GGA-PBEsol gives α-AlLiO$_{2}$ in R-3m, no. 166 (ε$_{biax}$ = +1.6% in the (11-20) plane) an isotropic shear modulus μ (Hill approximation) of 95.81 GPa, a VRH-averaged elastic modulus E of 231.5 GPa, an energy relative to the unstrained structure of 4.260 meV atom⁻¹, an average in-plane normal stress (+ tensile, − compressive) of 5.249 GPa and a Poisson's ratio ν$_{H}$ in the Hill approximation of 0.208. GGA-PBEsol predicts that CrB-type NiZr has a cell parameter a of 3.257 Å, a unit-cell edge length b of 9.872 Å, a c lattice constant of 4.020 Å, a mass density of 7.704 g/cm³ and an average nearest-neighbor distance of 2.618 Å. Experiment gives it a = 3.262, b = 9.972, c = 4.103 Å (orthorhombic Cmcm, 300 K, powder XRD, on the paper's own axes). HSE06@PBE gives w-BN in P6$_{3}$mc, no. 186 (P = 10 GPa) a calculated direct band gap of 10.12 eV. Measurements on BN (hexagonal layered, P63/mmc) find a smallest direct gap of 6.36 eV (film, 300 K, photocurrent excitation spectroscopy). GGA-PBEsol gives CuAu-ordered Ga$_{0.5}$Al$_{0.5}$N in P-4m2, no. 115 a K$_{0}$ of 195 GPa. SCAN predicts that HfCl$_{2}$ in Fm-3m, no. 225 has a density of states within about 0.2 eV of the Fermi energy of 1.411 states/eV per atom and an average Fermi velocity of 1.860 10⁵ m/s. GGA-PBEsol predicts that B2 ScPt in Pm-3m has a mass density of 11.52 g/cm³, an average nearest-neighbor distance of 2.822 Å, a cell parameter a of 3.259 Å and a mean Pt-site bond distance (CN = 8) of 2.822 Å. As measured, ScPt (Pm-3m) has a = 3.268 Å. GGA-PBEsol predicts that TiTaN2 in P-6m2 has a room-temperature resistivity of 21 μΩ·cm. GGA-PBEsol gives AlBN2 in R3m (+0.5% uniaxial strain along [0001]) a mean transverse normal strain of -0.081 %.